Calculated properties

AM05 predicts that CaCoOS (Cmcm) has a net moment of 0.6 μB/atom. PBEsol predicts that Ge1 Mn1 Ni1 Pt1 (F-43m) has a net moment of 1.0 μB/atom. LDA predicts that Fe (Im-3m) (spins ferromagnetic) has a net moment of 2.0 μB/atom. When Fe (Im-3m) is measured, the saturation moment per atom is 2.22 μB (magnetization). PBEsol predicts that Ag1 As2 Cu1 Eu2 (P-6m2) has a net moment of 2.3 μB/atom. r2SCAN gives a 2D form of Mn1 Sb2 Se2 Te2 a net moment of 0.7 μB/atom. LDA gives Co4 Fe3 Ge3 Ni2 (P-3m1) a net moment of 1.1 μB/atom. PBE+U predicts that CaNi3Cr4O12 (Im-3) has a net moment of 0.7 μB/atom. LDA predicts that Al2 Ga1 Ge1 Mn2 (P4mm) has a net moment of 0.7 μB/atom. PBEsol predicts that Cl4 Li2 Mn1 (Fmmm) (+1.5% biaxial strain in the (001) plane) has a net moment of 0.0 μB/atom. PBE predicts that Fe4 Nb1 Sc1 (P-6m2) has a net moment of 1.0 μB/atom. When Sc0.5Nb0.5Fe2 (alloy, P63/mmc) is measured, the saturation moment per atom is 0.1433 μB (4 K, magnetometry). LDA predicts that K2 Li1 O6 Os2 (R-3) has a net moment of 0.1 μB/atom. r2SCAN gives Co1 Mn2 Ru1 (Pmmm) a net moment of 1.9 μB/atom. r2SCAN predicts that F7 Mn1 Tl1 V1 (Cmcm) has a net moment of 0.6 μB/atom. LDA gives Co9 Fe1 (P-6m2) (at 3 GPa) a net moment of 1.6 μB/atom. PBEsol predicts that Re1 S4 W1 (P-6m2) (at 6 GPa) has a net moment of 0.0 μB/atom. PBE predicts that Ba1 Co4 Cu5 Ge4 (I4/mcm) has a net moment of 0.4 μB/atom. LDA predicts that Fe1 Li1 S2 (P-3m1) (+3.6% shear strain between [0001] and [1-100]) has a net moment of 0.2 μB/atom. PBEsol gives C2 Si1 V1 (P3m1) (on the lattice of MoSiC2) a net moment of 0.1 μB/atom. PBE predicts that Ce2Co2AlAs (P4mm) has a net moment of 0.4 μB/atom. PBE predicts that Mn2SSe (P3m1) (remark: not the ground state) has a net moment of 2.5 μB/atom. PBE+U predicts that Fe3 In1 O6 (C2/m) has a net moment of 0.0 μB/atom. PW91 gives Fe2 Ta1 W1 (Fm-3m) a net moment of 0.7 μB/atom. revPBE gives Mn1 Pd1 (P4/mmm) a net moment of 0.0 μB/atom. LDA gives VPtS4 (P2/m) a net moment of 0.2 μB/atom.